crystal & symmetry & case & expt. & method & remark & cell volume per atom [Å^3/atom] \\
\hline
LaPtZn & P-6m2 & - & - & LAK & - & 23.6 \\
SrNiRuGe2 & I-4m2 & - & - & HSE06 & - & 18.4 \\
Ti3IrCuIn3 & P-6 & - & - & HSE06 & - & 17.6 \\
ordered In0.75Al0.25As & Pmm2 & - & - & r2SCAN+SOC & - & 26.9 \\
PbGe3Si & Imm2 & -1.5% uniaxial strain along [010] & - & PET-MAD-S 1.6 (machine-learned potential) & - & 25.6 \\
CsAcSe2 & P63/mmc & - & - & PBEsol & - & 37.2 \\
CoPt3Si8 & Cmmm & - & - & SOGGA & - & 14.8 \\
Zr3Rh2NiGa3 & P-62m & - & - & PET-OMat-S (machine-learned potential) & - & 16.8 \\
HfZrPtSe6 & Cm & - & - & rVV10 & - & 24.7 \\
Ba2RuInO6 & Fm-3m & - & Ba2RuInO6 (P-3m1): volume = 14.34 Å³/atom (diffraction) & HSE06 & not the ground state & 13.7 \\
NaGaSnO4 & I-4 & - & - & r2SCAN & - & 15.9 \\
HfPtZn & Cmcm & - & - & LDA & - & 16.3 \\
Ta2NbWS6 & R3 & - & - & HSE06 & - & 17.3 \\
IrRuGe & P-62m & - & - & rev-vdW-DF2 & - & 14.9 \\
CsCoS2 & Immm & - & - & PET-OMat-S (machine-learned potential) & doubtful: it relaxed to a cell whose proportions differ from the given one's by over 8% & 28.8 \\
α-quartz silicon dioxide & - & at p = 3 GPa & SiO2 (P3221) at ambient pressure: volume = 12.55 Å³/atom (diffraction) & BKS (force field) & - & 11.9 \\
Sr3Bi2O8 & R-3m & - & - & PET-OMAD-S (machine-learned potential) & - & 16.7 \\
Ta2As & P-62m & - & - & HSE06 & - & 16.6 \\
Ta4Zr & P-1 & - & - & MACE-MPA-0 (machine-learned potential) & - & 19.2 \\
HfV3C4 & Pm-3m & - & - & PET-OMAD-S (machine-learned potential) & - & 9.7 \\
ordered SnSSe0.5Te0.5 & P3m1 & +0.5% [1-100] uniaxial strain & - & vdW-DF-cx & - & 25.8 \\
PtPdCo3Ni & R3m & - & - & r2SCAN+rVV10 & - & 12.2 \\
TiNi2Si2 & Fmmm & - & - & MS-B86bl & - & 12.8 \\
Ti & P6/mmm & -0.75% uniaxial strain along [0001] & unstrained Ti (P63/mmc): volume = 17.64 Å³/atom (diffraction) & HSE06 & - & 16.8 \\
B2Al4P5As & P3m1 & +1.5% biaxial strain in the (0001) plane & - & HSE06 & - & 18.3 \\
Ca2N2H & C2/c & - & - & PET-OMat-S (machine-learned potential) & - & 15.0 \\
YHfNbO6 & P-31c & - & - & vdW-DF3-opt1 & - & 13.0 \\
Zr3Te2 & I4/mmm & - & - & HSE06+D3(BJ) & - & 23.2 \\
CoCuAl2 & Fm-3m & - & - & PET-OMat-S (machine-learned potential) & - & 12.4 \\
Sn2PbSi & P3m1 & at p = 4.5 GPa & - & LDA & - & 28.7 \\
Ga2Al3As5 & Cm & -2.4% uniaxial strain along [100] & - & GFN1-xTB (tight binding) & - & 22.3 \\
RbKO2 & C2/c & +2.25% uniaxial strain along [001] & - & HSE06 & - & 21.0 \\